Computed values

Substitutional Cl on the S site in ordered GeS<sub>0.5</sub>Se<sub>0.5</sub> [Pmn2<sub>1</sub>, orthorhombic] (25% Cl doping) was studied in rev-vdW-DF2, where its theoretical maximum bandgap in the neighbourhood of the Fermi energy equals 0.354 eV and its theoretical E<sub>LUMO</sub> − E<sub>HOMO</sub> equals 0.000 eV. When undoped GeS0.5Se0.5 (alloy, Pnma) is measured, the band gap is 1.38 eV (polarised absorption and photoreflectance).
Within HISS, substitutional Cl on the F site in a sheet of AcFBrI (1/9 substitution) is found to have a theoretical maximum bandgap in the neighbourhood of the Fermi energy of 5.171 eV and a theoretical E<sub>LUMO</sub> − E<sub>HOMO</sub> of 5.171 eV.
Substitutional Zn on the Cd site (3-fold site) in InCd<sub>2</sub>SbO<sub>6</sub> [R3, rhombohedral] (1/6 substitution) was studied in HSE, where its theoretical maximum bandgap in the neighbourhood of the Fermi energy equals 2.421 eV and its theoretical E<sub>LUMO</sub> − E<sub>HOMO</sub> equals 2.421 eV.
Substitutional Sn on the Si site in akimotoite (MgSiO<sub>3</sub>) [R-3, rhombohedral] (1/14 substitution) was studied in GGA-PBEsol (remark: doubtful: the cell isn't fully relaxed), where its theoretical maximum bandgap in the neighbourhood of the Fermi energy equals 5.242 eV and its theoretical E<sub>LUMO</sub> − E<sub>HOMO</sub> equals 5.242 eV. Experiment gives undoped MgSiO3 (enstatite, Pbca) a band gap of 8.8 eV (300 K, normal-incidence specular reflectance).
Within r²SCAN, Zr substituting for Sr in tetragonal SrTiO3 [I4/mcm] (1 in 8) is found to have a theoretical maximum bandgap in the neighbourhood of the Fermi energy of 2.946 eV and a theoretical E<sub>LUMO</sub> − E<sub>HOMO</sub> of 0.000 eV. When SrTiO3 (perovskite, I4/mcm) is measured, the band gap is 3.25 eV (single crystal, 8 K, time-gated photoluminescence).
Within mBJ, Ru substituting for Cu in stannite Cu2CdGeSe4 [I-42m] (25% Ru) is found to have a theoretical maximum bandgap in the neighbourhood of the Fermi energy of 0.533 eV and a theoretical E<sub>LUMO</sub> − E<sub>HOMO</sub> of 0.000 eV. Experimentally, undoped Cu2CdGeSe4 (I-42m) has a band gap of 1.29 eV (300 K).
Within HSE, Al<sub>5</sub>GaP<sub>6</sub> [R3, rhombohedral] is found to have a theoretical maximum bandgap in the neighbourhood of the Fermi energy of 2.553 eV and a theoretical E<sub>LUMO</sub> − E<sub>HOMO</sub> of 2.553 eV.
CuBSSe [Cc] was studied in HSE, where its theoretical maximum bandgap in the neighbourhood of the Fermi energy equals 2.400 eV and its theoretical E<sub>LUMO</sub> − E<sub>HOMO</sub> equals 2.400 eV.
Within PBEsol+D3(BJ), Se substituting for C (site 2 of 2) in AgC2N3 [Pnma] (1 in 16) is found to have a theoretical maximum bandgap in the neighbourhood of the Fermi energy of 1.616 eV and a theoretical E<sub>LUMO</sub> − E<sub>HOMO</sub> of 1.086 eV.
Within GGA-PBEsol, Cd6STe5 [C222] is found to have a theoretical maximum bandgap in the neighbourhood of the Fermi energy of 0.590 eV and a theoretical E<sub>LUMO</sub> − E<sub>HOMO</sub> of 0.590 eV.
Substitutional Au on the Cd site in orthorhombic CdCu<sub>2</sub>GeS<sub>4</sub> (12.5% Au doping) was studied in r²SCAN, where its theoretical maximum bandgap in the neighbourhood of the Fermi energy equals 0.820 eV and its theoretical E<sub>LUMO</sub> − E<sub>HOMO</sub> equals 0.000 eV. In the lab, undoped CdCu2GeS4 (orthorhombic, Pmn21) shows a band gap of 2.05 eV.
Substitutional Cl on the Te site (site 1 of 2) in In<sub>2</sub>BaTe<sub>4</sub> [Cccm, orthorhombic] (1/16 substitution) was studied in r2SCAN+D3(BJ)-ATM, where its theoretical maximum bandgap in the neighbourhood of the Fermi energy equals 1.212 eV and its theoretical E<sub>LUMO</sub> − E<sub>HOMO</sub> equals 0.000 eV.